Simulation summary

GdOCl in P4/nmm was studied in harmonic phonons (r2SCAN+rVV10, with PBEsol's Born charges), where its min ω_opt(Γ) (r2SCAN, < 0 if imaginary) equals 111 cm⁻¹, its max. phonon frequency at q = 0 (r2SCAN, without NAC) equals 503 cm⁻¹, its ω_min at cell-doubling q-points (r2SCAN, negative if imaginary) equals 40 cm⁻¹, its r2SCAN most negative phonon frequency (0 if no imaginary modes) equals 0 cm⁻¹, its maximum phonon wavenumber at the r2SCAN level equals 591 cm⁻¹ and its centre of gravity of the r²SCAN vibrational density of states equals 246 cm⁻¹.
Within DFT (r2SCAN), Ruddlesden-Popper Fe₂Sr₃O₆ is found to have a formation enthalpy of -2.52 eV/atom. In the lab, it shows a formation enthalpy of -684.6 kcal/mol (298 K).
Within DFT (r2SCAN), TaAcO₄ in I4₁/a, No. 88 is found to have a formation enthalpy of -3.51 eV/atom.
Within derived from DFT (r2SCAN), CuBS2 in I-42d is found to have a band gap of the r2SCAN starting point for G0W0 of 1.95 eV.
Within hybrid DFT (HSE06), Mg₂AsF in P2₁/m, No. 11 is found to have a bulk modulus calculated with the HSE06 hybrid functional of 44.4 GPa, a modulus of rigidity from HSE06 of 34 GPa and a HSE06 Young's modulus of 81 GPa.
Zn₂Ge₂AsP₃ in C2, No. 5 was studied in DFT (r2SCAN), where its calculated minimum direct band gap equals 1.51 eV.
Within hybrid DFT (HSE06), pyrochlore La2Hf2O7 in Fd-3m is found to have a V/N of 14.2 A^3/atom.
Within DFT (r2SCAN), B19 PdTi in Pmma, No. 51 is found to have a V/N of 15.5 A^3/atom. Experimentally, PdTi (Pm-3m) has a volume of 16.08 Å³/atom (diffraction).
Within r2SCAN+DMFT at 600 K with a fixed double counting, paramagnetic, In₂Co₃O₈ in C2/m, No. 12 is found to have a DMFT gap in the paramagnetic phase of 0.0 eV, a mass renormalisation factor within DMFT of 1.42, a DMFT Sommerfeld coefficient per mole of formula units of 39.6 mJ/(mol K²), a DMFT instantaneous local magnetic moment of 1.225 μ_B and a long-time local moment from DMFT of 0.33 μ_B.
Within r2SCAN+rVV10, AgGaTeSe in I212121 is found to have a V/N of 27.3 A^3/atom.
Nb₃Ti₂B₆ in Cmmm, No. 65 was studied in DFT (r2SCAN), where its net spin moment equals 0.00 Bohr magnetons per atom.
Within DFT (r2SCAN), the AlZnPSe (01-18) surface in R3m, No. 160 is found to have a surface energy σ of 0.73 J/m2.
Zn₂La₄O in I4/mmm, No. 139 was studied in DFT (r2SCAN), where its net spin moment equals 0.00 Bohr magnetons per atom.
Within DFT (r2SCAN), Zr6Cu7Zn16 in Fm-3m is found to have a theoretical density of 7.85 g cm⁻³, a decomposition energy (negative if stable) of -7 meV/atom, an E_coh per atom of 3.21 eV/atom and a density of states at the Fermi energy of 0.43 per eV per atom.
Within DFT (r2SCAN), Pd₇Ni₃ in C2/m, No. 12 is found to have a V/N of 13.9 A^3/atom.
Within DFT (LDA), C15 Pt₂La (compare: mixture) is found to have a DFT-LDA atomic volume of 18.98 A^3/atom and a LDA formation energy of -1.090 eV/atom. Experiment gives Pt2La (Fd-3m) a volume of 19.58 Å³/atom (diffraction).